Crystal & Space group & Method & Remark & Result & lab value \\
\hline
SrCoSO2 & P4/mmm & DFT (PBE) & - & average volume per atom 14.5 Å^3/atom & - \\
cubic YRuBi & #216 & DFT (PBEsol) & - & C44 29.62 GPa; Poisson's ratio (Voigt–Reuss–Hill average) 0.339; longitudinal sound velocity vl (polycrystalline) 4.004 km/s; polycrystalline transverse sound velocity 1.978 km/s; Debye temperature derived from elastic moduli 230.2 K & - \\
3R-NbS₂ & - & DFT-LDA & - & K0 62 GPa & bulk modulus = 57 GPa (3-layer polytype, powder X-ray diffraction in a diamond anvil cell to 14 GPa) \\
CdMoCl6 & R-3m & DFT (PBE) & - & net magnetization 0.25 Bohr magnetons per atom & - \\
monoclinic KNO₂ & #8 & DFT (PBE) & - & orientationally averaged electronic relative permittivity εr,∞ 2.084; n∞ (orientational average) 1.444 & KNO2 (R-3m): refractive index = 1.466 (at 589 nm, in the basal plane) \\
Hf3ZrO8 & P-4m2 & PET-OMAD-S (machine-learned potential) & - & average volume per atom 10.9 Å^3/atom & - \\
rhombohedral YTlO₃ & #155 & DFT (PBE) & - & lowest optical phonon frequency at Γ (imaginary shown as negative) 92.83 cm⁻¹ & - \\
rock-salt TiC & - & AM05 & without LO-TO splitting & ω_max(Γ) 547 cm⁻¹ & - \\